Ba5Bi2O2 in C2/m, (010) surface, 5.5 Å film by HISS -> computed band gap 0.17 eV
VNiGe(010) slab in #62, 5.4 Å thick by PBEsol+DMFT -> computed band gap 0.00 eV
SrCaI₄ in #10 by HISS+SOC -> computed band gap 4.76 eV
Y₃Ge₂(100) slab in #127, 11.3 Å thick by PBEsol -> computed band gap 0.00 eV
YScCS(11-20) slab in #186, 3.5 Å thick by HSE06 -> computed band gap 2.03 eV
InAl3AsSb3 in Cm, (010) surface, 8.7 Å film by HSE06 -> computed band gap 1.44 eV
HgGeS, (11-20) film, about 9 Å thick, with Si for the outermost Ge by r2SCAN -> computed band gap 0.72 eV
Mg2RhNiSb2 in Ibam, (010) surface, 18.6 Å film by HSE06 -> computed band gap 0.00 eV
PtTe(10-10) slab in #194, 14.6 Å thick by r2SCAN -> computed band gap 0.00 eV [experiment: bulk PtTe (R-3m): band gap 0 eV (a metal, no gap)]
InGa₃TeSe₃ in #8 by HSE06+D3 -> computed band gap 1.37 eV
MnFe₂(001) slab in #69, 6.0 Å thick by WC -> computed band gap 0.00 eV
SrMgPd, (100) film, about 8 Å thick, with Si for the outermost Pd by HSE06 -> computed band gap 0.00 eV
CaTiSb₂ in #160 by HSEsol -> computed band gap 0.00 eV
Au2Cu8Ge in C2/m, (110) surface, 9.6 Å film by PBEsol -> computed band gap 0.00 eV
Fe₃Co₂Pt(10-10) slab in #164, 14.0 Å thick by HSE06 -> computed band gap 0.00 eV
BaAg2Zn2 in I4/mmm, (100) surface, 7.1 Å film by PBEsol -> computed band gap 0.00 eV